DFT results

compound & space group & system & method & remark & result & observed \\
\hline
sphalerite zinc monoselenide & - & -1.5% [001] uniaxial strain & evGW0@PBEsol & - & calculated E$_g$ (direct) 2.490 eV & unstrained ZnSe (F-43m): band gap = 2.8 eV (bulk) \\
trigonal HgB$_2$C$_8$N$_8$ & P$\bar{3}$m1 & +3% (0001) biaxial strain, out-of-plane dimension fixed & MVS & - & calculated E$_g$ (direct) 5.918 eV & - \\
tetragonal ordered Mg$_{0.8}$Zn$_{0.2}$S$_{0.8}$Te$_{0.2}$ & I$\bar{4}$ & - & r2SCAN & - & calculated E$_g$ (direct) 3.340 eV & - \\
cubic ordered Mg$_{0.75}$Zn$_{0.25}$O & Pm$\bar{3}$m & - & revTPSS & - & calculated E$_g$ (direct) 3.395 eV & - \\
rhombohedral In$_4$Al$_3$Sb$_6$As & R3m & - & HSE12 & - & calculated E$_g$ (direct) 0.397 eV; direction-averaged hole mass m$_h$ (harmonic mean) 0.154 m_e & - \\
alpha-stannous sulfide & - & - & GW (G0W0 from HSE06) & doubtful: the result may owe much to the strain of another method's geometry & calculated E$_g$ (direct) 1.799 eV & smallest direct gap = 1.23 eV (20 K, photoreflectance) \\
trigonal ordered In$_{0.5}$Al$_{0.5}$P$_{0.25}$As$_{0.75}$ & P3m1 & - & HSE06 & - & calculated E$_g$ (direct) 1.266 eV & - \\
trigonal ordered Mg$_{0.5}$Hg$_{0.5}$Se$_{0.75}$Te$_{0.25}$ & P3m1 & -1% biaxial strain parallel to (0001) & r2SCAN & - & calculated E$_g$ (direct) 0.404 eV & - \\
LiBiOSe & P4/nmm & - & HSE06 & - & calculated E$_g$ (direct) 2.093 eV & - \\
chalcopyrite CuGaS2 & I-42d & -1% uniaxial strain along [110] & MGGAC & - & calculated E$_g$ (direct) 1.670 eV & unstrained CuGaS2 (chalcopyrite, I-42d): band gap = 2.43 eV \\
trigonal B$_3$P$_2$Sb & P3m1 & - & LDA & doubtful: the gap is so narrow that the bands may be crossed or inverted & calculated E$_g$ (direct) 1.274 eV & - \\
cubic K$_2$HgTe & Fm$\bar{3}$m & - & DD-PBE0 & - & calculated E$_g$ (direct) 2.486 eV & - \\
trigonal aluminium antimonate (AlSbO$_4$) & P3$_1$21 & at the lattice parameters of AlAsO$_4$ & DD-r2SCANH & - & calculated E$_g$ (direct) 6.559 eV & - \\
Cd4S2SeTe & R3m & +0.75% uniaxial strain along [1-100] & r2SCAN0+SOC & - & calculated E$_g$ (direct) 1.357 eV; strain-induced change in total energy 0.243 meV/atom; uniaxial stress σ (positive in tension) 0.372 GPa & - \\
tetragonal ordered InAs$_{0.5}$P$_{0.25}$Sb$_{0.25}$ & I$\bar{4}$ & +1% biaxial strain parallel to (001) & r2SCAN & doubtful: the gap is so narrow that the bands may be crossed or inverted & calculated E$_g$ (direct) 0.085 eV & - \\
rhombohedral Na$_2$TaBiO$_6$ & R3 & at 8 GPa & HSEsol & - & calculated E$_g$ (direct) 3.523 eV & - \\
cubic ordered BaHf$_{0.5}$Zr$_{0.5}$O$_3$ & Fm$\bar{3}$m & -2% biaxial strain parallel to (001) & PBEsol & - & calculated E$_g$ (direct) 3.304 eV & - \\
rhombohedral Na$_4$RaP$_2$ & R$\bar{3}$m & - & PBEsol & - & calculated E$_g$ (direct) 0.722 eV & - \\
rhombohedral CuCNTe & R3m & - & SCAN & - & calculated E$_g$ (direct) 1.696 eV & - \\
monoclinic K$_2$PbTiTe$_4$ & P2/m & - & HSE06 & - & calculated E$_g$ (direct) 0.436 eV; direction-averaged hole mass m$_h$ (harmonic mean) 0.244 m_e & - \\
cubic K$_2$HfTeO$_6$ & Fm$\bar{3}$m & uniaxial [001] strain of +2.4%, laterally clamped & LDA & - & calculated E$_g$ (direct) 2.188 eV & - \\
orthorhombic ordered Cd$_{0.5}$Zn$_{0.5}$Te & Pmm2 & - & HISS & - & calculated E$_g$ (direct) 2.146 eV & - \\
orthorhombic Sn$_3$Si$_2$Ge & Imm2 & -1.5% biaxial strain parallel to (001) & HSE06 & - & calculated E$_g$ (direct) 0.996 eV; strain-induced change in total energy 4.547 meV/atom; mean biaxial stress (tension positive) -1.775 GPa & - \\
trigonal Ga$_3$BN$_3$P & P3m1 & - & HSE06 & - & calculated E$_g$ (direct) 1.420 eV & - \\
rhombohedral cadmium carbodiimide (CdCN$_2$) & R$\bar{3}$m & +1.5% [11$\bar{2}$0] uniaxial strain & optB86b-vdW & - & calculated E$_g$ (direct) 2.322 eV & - \\
tetragonal Mg$_4$Zn$_3$O$_7$ & I4/mmm & - & revPBE0 & - & calculated E$_g$ (direct) 5.310 eV & - \\
rhombohedral ordered Mg$_{0.25}$Zn$_{0.75}$Te & R3m & - & r2SCAN & - & calculated E$_g$ (direct) 1.840 eV & Mg0.25Zn0.75Te (alloy, F-43m): band gap = 2.4 eV (UV-vis-NIR transmittance) \\
zincblende magnesium selenide & - & +1.5% biaxial strain parallel to (001) & RS-DDH & - & calculated E$_g$ (direct) 4.085 eV & unstrained MgSe (zinc blende, F-43m): band gap = 4.05 eV (300 K) \\
trigonal GaPbIO$_6$ & P312 & +1% biaxial strain parallel to (0001) & HSE06 & - & calculated E$_g$ (direct) 3.331 eV & - \\
marcasite FeS2 & Pnnm & at 2 GPa & HSE06 & - & calculated E$_g$ (direct) 2.783 eV & - \\
beta-zirconium(IV) molybdate & - & uniaxial [010] strain of -2.4%, laterally clamped & B1WC & - & calculated E$_g$ (direct) 4.389 eV & - \\
orthorhombic ordered CaTe$_{0.2}$Se$_{0.8}$ & Immm & - & HSE06 & - & calculated E$_g$ (direct) 2.784 eV & - \\